DFT-PBEsol run on PtRu3 [Pm-3m] finished: volume = 13.7 Å³/atom
DFT-PBEsol run on CoNi2S4 [Fddd], Fe substituting for Co, 1 in 4 (remark: doubtful) finished: unit-cell edge length a = 9.236 angstrom, b lattice parameter = 9.236 angstrom, unit-cell parameter c = 9.245 angstrom, average bond length at the dopant site (4 nearest neighbors) = 2.079 angstrom, atomic volume change ΔΩ/Ω0 = -0.063 %
GFN1-xTB (tight binding) run on SnSi5C4Ge2 [P3m1] finished: DOS within ~0.4 eV of EF = 0.118 states/eV per atom
DFT-PBEsol run on VTi2Zr2N5 [Imm2], (010)-oriented surface, slab thickness = 6.5 Å finished: WF = 2.76 eV
hybrid DFT (HSE06) run on Cu4CdMgSi2Se8 [Pm] finished: calculated band gap = 1.84 eV
HSE06@PBE run on AlGaN2 [P3m1], (11-20)-oriented surface, slab thickness = 4.7 Å finished: calculated band gap = 2.84 eV
DFT-PBE run on SnSi4C3Ge2 [Cm], neutral Si monovacancy (site 2 of 4), cell size N_atoms = 30 finished: DOS within ~0.4 eV of EF = 0.194 states/eV per atom
HSE06@PBE run on BiSbTe3, neutral Bi on the Sb site in a sheet, cell size N_atoms = 20 finished: IP = 5.46 eV
DFT-PBE run on hexagonal TaSi2, (0001)-oriented surface, slab thickness = 8.7 Å (remark: doubtful: it includes the strain energy of another functional's geometry) finished: γ_surf = 2.36 J m⁻²
DFT (LDA) run on FeNi [R-3m], (10-10)-oriented surface, slab thickness = 5.7 Å finished: DOS within ~0.2 eV of EF = 1.215 states/eV per atom, spin polarization near EF = -64.13 %, max. atomic spin moment ms = 2.742 μ_B
DFT-PBE run on InGaBAs3 [P3m1], (11-20) surface, 7.9 Å film finished: IP = 4.79 eV
optB88-vdW run on HfNF [Pmn2_1], (100)-oriented surface, slab thickness = 8.3 Å finished: γ_surf = 2.22 J m⁻²
DFT-PBE run on bcc Fe [Im-3m], (110)-oriented surface, slab thickness = 10.0 Å finished: WF = 4.77 eV; vs lab value: work function = 5.12 eV ((110) face)
DFT-PBEsol run on wurtzite MgTe, P replacing Te, site fraction 1/18 (remark: doubtful) finished: total spin moment ms of the cell = 0.221 μ_B, max. atomic spin moment ms = 0.035 μ_B
PET-MAD-S 1.6 (machine-learned potential) run on CuPt-ordered In2AsSb [R3m] finished: ΔHf = -0.28 eV per atom
PET-MAD-S 1.6 (machine-learned potential) run on Al2O3 [R3m], (11-20)-oriented surface, slab thickness = 6.0 Å finished: γ_surf = 1.28 J m⁻²; vs lab value: Al2O3 (phase not stated): mean surface energy = 0.905 J/m² (face)
DFT-PBEsol run on SiGe [P3m1] finished: unit-cell edge length a = 3.922 angstrom, unit-cell parameter c = 12.85 angstrom
rev-vdW-DF2 run on WNbTe4 [P-6m2] (remark: doubtful) finished: DOS within ~0.4 eV of EF = 0.468 states/eV per atom
hybrid DFT (HSE06) run on TiO2(B) [C2/m] finished: calculated lowest direct bandgap = 4.403 eV; vs lab value: TiO2 (anatase, I41/amd): smallest direct gap = 3.5 eV
DFT-PBEsol run on HfPtSi2 [Pmn21], neutral Pt vacancy, 32-atom cell, from the pure elements finished: defect formation enthalpy ΔHf = 2.18 eV
PET-OMat-S (machine-learned potential) run on Au2LiCsS2 [C2/m] finished: K0 = 10 GPa
AM05 run on ε-Lu2S3, (0001)-oriented surface, slab thickness = 9.0 Å finished: conduction band minimum below the vacuum level = 4.42 eV
SevenNet-l3i5 (machine-learned potential) run on InScYN3 [I4mm] finished: lowest optical phonon frequency at Γ (imaginary shown as negative) = 114.6 1/cm
DFT (LDA) run on Sn3PdAu2 [P-3m1], Zn replacing Pd, 25% Zn doping finished: DOS within ~0.4 eV of EF = 0.381 states/eV per atom